First-principles data

VCuTe2 (P21/m), spins 90° spiral by DFT (PBEsol) → largest on-site spin moment 1.626 μ_B, total energy difference ΔE relative to the FM-initialised state 39.84 meV per V atom, DOS near EF (about ±0.4 eV) 0.554 states/eV per atom
2H-CuAlO₂, [112̄0] axis strained uniaxially by +2.4% by DFT-LDA (remark: doubtful) → hole eff. mass (directional harmonic avg.) 5.771 mₑ; vs measured: unstrained CuAlO2 (delafossite 3R, R-3m): hole mass 0.9 m_e (single crystal, in the basal plane, 300 K, ARPES)
Sc2Ti3N4 (P-3m1), +2% biaxial strain in the (0001) plane by MACE-MPA-0 (machine-learned potential) → strain energy per atom 12.52 meV per atom, direction-averaged in-plane stress σip (positive for tension) 8.478 GPa
SiO2 (P6222), -1.2% uniaxial strain along [0001] by MACE-MPA-0 (machine-learned potential) → atomic volume 14.0 Å3/atom; vs measured: unstrained SiO2 (P6222): volume 13.23 Å³/atom (diffraction)
C₇H₃F₂N (P2₁/m) by SCAN+rVV10 → theoretical minimum direct energy gap 3.676 eV
Fe₅Ir (Amm2) by r2SCAN meta-GGA (remark: doubtful: it includes the strain energy of another functional's geometry) → ΔHf 0.36 eV atom⁻¹
Cd₃MnTe₄ (R3m), ↑↓↑↓ spin stacking of (0001) planes by DFT (PBEsol) → theoretical Eg 0.39 eV
BaSrGe4O6 (Amm2) by DSH → theoretical Eg 2.51 eV
Co₃PtNi₂ (I4₁/amd), under biaxial strain of -1.2% in the (001) plane by DFT (PBEsol) → atomic volume 11.1 Å3/atom
VCrMnGe (F4̄3m), -3.6% [110] uniaxial strain, lateral dimensions fixed by WC → DOS near EF (about ±0.2 eV) 0.901 states/eV per atom, mean carrier speed at the Fermi energy 2.070 10⁵ m/s, orbital magnetic moment μL of the most magnetic species 0.012 μ_B
TiNiCu4Al2 (Pmmm) by r2SCAN meta-GGA → first-shell Cu bond distance (max.) 2.781 Å
montroydite (HgO) (Pnma), [010] axis strained uniaxially by -1.6% by rev-vdW-DF2 → hole eff. mass (directional harmonic avg.) 1.264 mₑ, median photon energy hν for optical transitions 4.905 eV, strain energy per atom 0.728 meV per atom, uniaxial stress σ (positive in tension) -0.718 GPa
NiAg2Cu2Ir2 (P1), P1 order with 46% unlike pairs by MACE-MPA-0 (machine-learned potential) → energy measured from that of the Cm ordering with an unlike-pair fraction of 82% -90.67 meV per atom
IrCu2Te6 (P-31m) by r²SCAN-L → DOS near EF (about ±0.2 eV) 0.607 states/eV per atom
Au₄S₃ (I4₁/amd), in the Cu₄S₃ lattice by r2SCAN meta-GGA → theoretical Eg 0.00 eV
Hf₂Ir₅Mn (Amm2) by PBEsol+DMFT → largest long-lived d-shell local moment in the paramagnetic state 3.342 μ_B, max. d-shell μ_inst 3.550 μ_B